Computed values

Crystal & Space group & Case & Method & Remark & Result & measured \\
\hline
ordered Ba$_{0.5}$Sr$_{0.5}$GaAl & #99 & substitutional Ge impurity at the Ga site (site 1 of 2), 1 in 8 & r2SCAN & - & a 4.460 angstrom; average bond length at the dopant site (4 nearest neighbors) 2.736 angstrom; relative change in volume per atom -0.251 % & - \\
wurtzite-stannite copper zinc germanium sulfide & - & germanium-site boron, 1 in every 4 substituted & r2SCAN & - & a 7.297 angstrom; cell parameter along the b axis 6.424 angstrom; c 6.117 angstrom; average bond length at the dopant site (4 nearest neighbors) 1.962 angstrom; relative change in volume per atom -3.295 % & - \\
SrPd$_{2}$Ga$_{5}$ & #71 & substitutional Na impurity at the Sr site, 1 in 4 & r2SCAN & - & a 4.071 angstrom; cell parameter along the b axis 7.252 angstrom; c 10.09 angstrom; average bond length at the dopant site (12 nearest neighbors) 3.316 angstrom; relative change in volume per atom -0.830 % & - \\
Zn8SSe7 & R3m & - & r2SCAN & - & a 3.982 angstrom; c 78.04 angstrom & - \\
φ-AgIn$_{2}$ & - & - & r2SCAN & doubtful: the k-mesh, or the interpolation on it, may be too coarse & a 6.853 angstrom; c 5.735 angstrom & a = 6.881, c = 5.62 Å (X-ray diffraction) \\
ordered CaGa$_{2.5}$Al$_{1.5}$ & #115 & - & r2SCAN & - & a 4.333 angstrom; c 10.79 angstrom & - \\
InSb$_{5}$Te$_{9}$ & #8 & - & r²SCAN+D3(BJ) & - & a 20.75 angstrom; cell parameter along the b axis 4.279 angstrom; c 14.18 angstrom; β angle of the conventional unit cell 129.2 degrees & - \\
Nb2CSi & P63/mmc & V substituting for Nb, 1 in 16 & r2SCAN & - & a 3.210 angstrom; c 12.34 angstrom; average bond length at the dopant site (3 nearest neighbors) 2.105 angstrom; relative change in volume per atom -1.166 % & - \\
Sc6GeS5 & C2/m & Se substituting for S (site 3 of 3), 1 in 20 & r2SCAN & - & a 6.466 angstrom; cell parameter along the b axis 11.19 angstrom; c 6.465 angstrom; average bond length at the dopant site (6 nearest neighbors) 2.725 angstrom; relative change in volume per atom 0.661 % & - \\
TiSn$_{3}$S$_{8}$ & #156 & substitutional I impurity at the S site (site 7 of 8), 1 in 24 & r²SCAN+D3(BJ) & - & a 3.625 angstrom; c 24.03 angstrom; average bond length at the dopant site (3 nearest neighbors) 2.992 angstrom; relative change in volume per atom 2.650 % & - \\
LaNi$_{3}$Zn$_{2}$ & #191 & - & r2SCAN & - & a 5.252 angstrom; c 3.832 angstrom & - \\
wurtz-stannite Cu$_{2}$CdSiS$_{4}$ & - & substitutional Se impurity at the Cu site, 1 in 8 & r2SCAN & - & a 7.747 angstrom; cell parameter along the b axis 6.480 angstrom; c 6.292 angstrom; relative change in volume per atom 3.244 % & - \\